{"formula": "chalcopyrite ZnGeAs2", "sg": "I-42d", "xc": "WC", "remark": "without LO-TO splitting", "top zone-centre optical mode [cm-1]": 272, "observed": "highest zone-centre phonon 276 cm⁻¹ (room-temperature micro-Raman)"}
{"formula": "monoclinic Pd2AuIn4", "sg": "C2/m, #12", "xc": "HISS", "remark": "doubtful: the k-mesh, or the interpolation on it, may be too coarse; without LO-TO splitting", "top zone-centre optical mode [cm-1]": 166}
{"formula": "cubic NaLi2P", "sg": "Fm-3m, #225", "xc": "PBEsol", "remark": "without LO-TO splitting", "top zone-centre optical mode [cm-1]": 350}
{"formula": "tetragonal Sc2HfAu", "sg": "P4/mmm, #123", "xc": "vdW-DF-cx", "remark": "without LO-TO splitting", "top zone-centre optical mode [cm-1]": 220}
{"formula": "orthorhombic Cs2VI3F", "sg": "Immm, #71", "case": "ε_[010] = +2%, uniaxial", "xc": "PBEsol", "remark": "without LO-TO splitting", "top zone-centre optical mode [cm-1]": 302}
{"formula": "CoInSi", "sg": "P21/m", "case": "+3% biaxial strain in the (010) plane, other dimensions held", "xc": "PBEsol", "remark": "without LO-TO splitting", "top zone-centre optical mode [cm-1]": 381}
{"formula": "monoclinic In3GaP3As", "sg": "Pm, #6", "case": "at 2 GPa", "xc": "r2SCAN", "remark": "without LO-TO splitting", "top zone-centre optical mode [cm-1]": 360}
{"formula": "triclinic SeAt", "sg": "P-1, #2", "xc": "LDA", "remark": "doubtful: it relaxed to a cell whose proportions differ from the given one's by over 8%; without LO-TO splitting", "top zone-centre optical mode [cm-1]": 223}
{"formula": "AuGaO2", "sg": "P63/mmc", "xc": "r2SCAN", "remark": "without LO-TO splitting", "top zone-centre optical mode [cm-1]": 711}
{"formula": "V2AlC MAX phase", "sg": "P63/mmc", "case": "-1.5% biaxial strain in the (11-20) plane", "xc": "MACE-MPA-0 (machine-learned potential)", "remark": "without LO-TO splitting", "top zone-centre optical mode [cm-1]": 542}
{"formula": "monoclinic Eu4PtPd", "sg": "C2/m, #12", "xc": "PBEsol", "remark": "without LO-TO splitting", "top zone-centre optical mode [cm-1]": 124}
{"formula": "orthorhombic Sn3Si2", "sg": "Imm2, #44", "case": "ε_[010] = -0.5%, uniaxial", "xc": "r2SCAN", "remark": "without LO-TO splitting", "top zone-centre optical mode [cm-1]": 384}
{"formula": "rock-salt indium mononitride", "sg": "Fm-3m, #225", "case": "ε_[110] = +1.5%, uniaxial", "xc": "r2SCAN", "remark": "without LO-TO splitting", "top zone-centre optical mode [cm-1]": 310, "observed": "InN (F-43m): highest zone-centre phonon 457 cm⁻¹ (film, Raman scattering)"}
{"formula": "monoclinic Al4SnO8", "sg": "C2/m, #12", "xc": "r2SCAN", "remark": "without LO-TO splitting", "top zone-centre optical mode [cm-1]": 873}
{"formula": "tetragonal OsGa3", "sg": "P4_2/mnm, #136", "case": "at 3 GPa", "xc": "PBEsol", "remark": "without LO-TO splitting", "top zone-centre optical mode [cm-1]": 318}
{"formula": "tetragonal Ca2PtNiGe2", "sg": "P-4m2, #115", "xc": "PBEsol", "remark": "without LO-TO splitting", "top zone-centre optical mode [cm-1]": 222}
{"formula": "MgYIr4", "sg": "F-43m", "xc": "PET-OMat-S (machine-learned potential)", "remark": "without LO-TO splitting", "top zone-centre optical mode [cm-1]": 241}
{"formula": "tetragonal V2Mn3", "sg": "I4/mmm, #139", "case": "keeping the V2Ru3 lattice", "xc": "PET-OMat-S (machine-learned potential)", "remark": "without LO-TO splitting", "top zone-centre optical mode [cm-1]": 238}
{"formula": "Sc3Pd2Zn3", "sg": "P-62m", "xc": "PBEsol", "remark": "without LO-TO splitting", "top zone-centre optical mode [cm-1]": 260}
{"formula": "trigonal Al6PAs5", "sg": "P3m1, #156", "xc": "r2SCAN", "remark": "without LO-TO splitting", "top zone-centre optical mode [cm-1]": 444}
{"formula": "triclinic Zn3CdAl2P2N8", "sg": "P1, #1", "xc": "PBEsol", "remark": "without LO-TO splitting", "top zone-centre optical mode [cm-1]": 945}
{"formula": "hexagonal LaHBrI", "sg": "P6_3mc, #186", "xc": "r2SCAN+D3(BJ)", "remark": "without LO-TO splitting", "top zone-centre optical mode [cm-1]": 938}
{"formula": "half-Heusler TiPtGe", "sg": "F-43m, #216", "case": "ε_[001] = +2%, uniaxial", "xc": "PBEsol", "remark": "without LO-TO splitting", "top zone-centre optical mode [cm-1]": 248}
{"formula": "arsenopyrite-type FeAsTe", "xc": "HISS", "remark": "without LO-TO splitting", "top zone-centre optical mode [cm-1]": 356}